First-principles data

HSEsol run on monoclinic Pd4MnCs7I24 (space group Cm) finished: largest local moment = 4.50 μB, magnetization = 0.04 T
r2SCAN run on monoclinic gadolinium orthoborate (GdBO3) (space group C2/c) (remark: the magnetic order is undecided) finished: largest local moment = 6.87 μB, magnetization = 0.00 T, energy of the lowest non-ferromagnetic order relative to the ferromagnetic state = -2 meV per magnetic atom; vs measured: saturation moment per atom = 1.32 μB (powder, 2 K, magnetisation saturated in 9 T)
r2SCAN run on tetragonal Nb7TaSi8O32 (space group I-42m) (remark: the magnetic order is undecided) finished: largest local moment = 0.55 μB, magnetization = 0.00 T, energy of the lowest non-ferromagnetic order relative to the ferromagnetic state = -11 meV per magnetic atom
r2SCAN+U run on monoclinic Fe5Ni2Li4O12 (space group P2_1) finished: largest local moment = 3.95 μB, magnetization = 0.44 T, energy of the lowest non-ferromagnetic order relative to the ferromagnetic state = -101 meV per magnetic atom
r2SCAN run on La3AlSn3 (space group Cmcm) (remark: the magnetic order is undecided) finished: largest local moment = 0.08 μB, magnetization = 0.03 T, modulus of the electron spin polarization P(E_F) = 2 %
r2SCAN run on triclinic Sn3Ti16FeO40 (space group P1) finished: largest local moment = 3.10 μB, magnetization = 0.00 T, energy of the lowest non-ferromagnetic order relative to the ferromagnetic state = -4 meV per magnetic atom
r2SCAN run on trirutile cobalt(II) tantalate finished: largest local moment = 2.57 μB, magnetization = 0.00 T, energy of the lowest non-ferromagnetic order relative to the ferromagnetic state = -4 meV per magnetic atom
r2SCAN run on tetragonal ZnNi6Mn (space group P4/mmm) finished: largest local moment = 3.48 μB, magnetization = 0.88 T, modulus of the electron spin polarization P(E_F) = 40 %, energy of the lowest non-ferromagnetic order relative to the ferromagnetic state = 39 meV per magnetic atom
r2SCAN run on tetragonal Pt8Ru (space group I4/mmm) finished: largest local moment = 2.15 μB, magnetization = 0.47 T, modulus of the electron spin polarization P(E_F) = 1 %, energy of the lowest non-ferromagnetic order relative to the ferromagnetic state = 70 meV per magnetic atom
r2SCAN run on cubic MnFe2Si (space group Fm-3m) finished: largest local moment = 2.76 μB, magnetization = 0.00 T, modulus of the electron spin polarization P(E_F) = 0.00 %, energy of the lowest non-ferromagnetic order relative to the ferromagnetic state = -50 meV per magnetic atom; vs measured: saturation moment per atom = 0.583 μB (L2_1)
r2SCAN run on orthorhombic NbRuO4 (space group Cmmm) (remark: the magnetic order is undecided) finished: largest local moment = 0.74 μB, magnetization = 0.21 T, modulus of the electron spin polarization P(E_F) = 68 %, energy of the lowest non-ferromagnetic order relative to the ferromagnetic state = 3 meV per magnetic atom
r2SCAN+rVV10 run on NiIn15Se16S8 (space group Cm) finished: largest local moment = 1.46 μB, magnetization = 0.00 T, energy of the lowest non-ferromagnetic order relative to the ferromagnetic state = -4 meV per magnetic atom